formula; space group; system; experimental value; functional; remark; result
Sn3Ge3N8; R3; -; -; PBE0@PBE; -; "calculated widest gap near the Fermi level 2.116 eV; calculated gap between filled and empty levels 2.116 eV"
K2MnS2; Ibam; arsenic atom occupying a sulfur lattice site (AsS), 25% As-doped; -; HSE06 hybrid DFT; not the ground state; "calculated widest gap near the Fermi level 1.415 eV; calculated gap between filled and empty levels 0.621 eV; net spin moment of the cell 9 μB; largest spin moment on one atom 4.211 μB"
ordered HfSn0.25Ge0.25Si0.5O4; P-4m2; -; -; PBE0@PBE; -; "calculated widest gap near the Fermi level 6.359 eV; calculated gap between filled and empty levels 6.359 eV"
beta-Ge3N4; P63/m; neutral Ge vacancy, 28-atom cell; -; DFT (PBE); -; "calculated widest gap near the Fermi level 1.606 eV; calculated gap between filled and empty levels 0.000 eV"
Sb2SSeTe; R3m; neutral Se-on-Sb antisite (6-fold site), 35-atom cell; -; PBE+D3; -; "calculated widest gap near the Fermi level 0.293 eV; calculated gap between filled and empty levels 0.000 eV"
AlInO3; R32; neutral aluminum-on-indium antisite (AlIn), simulation box of 40 atoms; -; HSE06 hybrid DFT; -; "calculated widest gap near the Fermi level 4.153 eV; calculated gap between filled and empty levels 4.153 eV"
BiNa6P; P-6m2; neutral sodium-site vacancy (VNa) (11-fold site), simulation box of 24 atoms; -; HSEsol; -; calculated widest gap near the Fermi level 0.565 eV
NNb; I4_1md; -; NNb (Fm-3m): band gap 0 eV (a metal, no gap); DFT (PBEsol); -; "calculated widest gap near the Fermi level 0.245 eV; calculated gap between filled and empty levels 0.245 eV"
CFKO3Sr; Amm2; yttrium atom occupying a strontium lattice site (YSr), biaxial ε_∥ = +2% on (11-20), doping level 1/4; undoped CFKO3Sr (P-6m2): optical gap 6.36 eV (single crystal, UV transmission cut-off wavelength); DFT-LDA; -; "calculated widest gap near the Fermi level 3.764 eV; calculated gap between filled and empty levels 0.000 eV"
SnSi2; Cm; -; -; mBJ; -; "calculated widest gap near the Fermi level 0.759 eV; calculated gap between filled and empty levels 0.759 eV"
Ge2O8PbSi; C2; -; -; HSE06@PBE; doubtful; calculated widest gap near the Fermi level 3.259 eV
ordered CdS0.4Se0.2Te0.4; Cm; neutral selenium-on-tellurium antisite (SeTe) (site 1 of 2), simulation box of 30 atoms; -; PBEsol0; -; "calculated widest gap near the Fermi level 1.407 eV; calculated gap between filled and empty levels 1.407 eV"
HfSi4C5; I-4; neutral Si-on-C antisite (next to 1 Hf and 3 Si), 40-atom cell; -; B3LYP; -; "calculated widest gap near the Fermi level 2.379 eV; calculated gap between filled and empty levels 2.379 eV"
CGa2S; P3m1; +2% biaxial strain in the (0001) plane, indexed on the ordered cell; -; HSE06+D3(BJ); -; "calculated widest gap near the Fermi level 1.946 eV; calculated gap between filled and empty levels 1.946 eV"
Be3CdS3Se; P3m1; neutral sulfur-site vacancy (VS) (site 3 of 3), simulation box of 32 atoms; -; GLLB-SC; -; "calculated widest gap near the Fermi level 1.664 eV; calculated gap between filled and empty levels 1.664 eV"
As2Be2Ca; P-3m1; neutral arsenic-site vacancy (VAs), simulation box of 45 atoms; -; HSE06 hybrid DFT; -; "calculated widest gap near the Fermi level 1.133 eV; calculated gap between filled and empty levels 0.063 eV; largest spin moment on one atom 0.073 μB"
HfZr3S8; P1; neutral F interstitial, 24-atom cell; -; DFT (PBEsol); -; "calculated widest gap near the Fermi level 0.353 eV; calculated gap between filled and empty levels 0.096 eV"
2H-S2W; P6_3/mmc; neutral sulfur self-interstitial (S(i)), simulation box of 24 atoms; undoped S2W (2H, P63/mmc): band gap 1.35 eV; GFN1-xTB (tight binding); doubtful; "calculated widest gap near the Fermi level 1.092 eV; calculated gap between filled and empty levels 1.092 eV"
AlCl4Cr3O4; -; free-standing 2D crystal; -; r2SCAN meta-GGA; -; "calculated widest gap near the Fermi level 1.781 eV; calculated gap between filled and empty levels 1.781 eV"
CaF2; Fm-3m; -; band gap 12.0 eV (fluorite); PBEsol0; -; "calculated widest gap near the Fermi level 10.10 eV; calculated gap between filled and empty levels 10.10 eV"
ordered Cs0.5K0.5Cl; P2_1/m; -; -; HSE06 hybrid DFT; -; "calculated widest gap near the Fermi level 5.878 eV; calculated gap between filled and empty levels 5.878 eV"
hexagonal diamond Si; P63/mmc; -; optical gap 1.2 eV (4H, single crystal); DFT (PBE); -; "calculated widest gap near the Fermi level 0.449 eV; calculated gap between filled and empty levels 0.449 eV"
PtS2Se2Sn; Pm; neutral sulfur-site vacancy (VS) (next to 1 Pt and 2 Sn), simulation box of 24 atoms; -; HSE06@PBE; -; "calculated widest gap near the Fermi level 1.294 eV; calculated gap between filled and empty levels 1.294 eV"
ordered Ge0.25Si0.75O2; Immm; silver atom occupying a silicon lattice site (AgSi) (site 1 of 2), 1 out of 9; -; PBE+D3; -; "calculated widest gap near the Fermi level 2.119 eV; calculated gap between filled and empty levels 0.000 eV"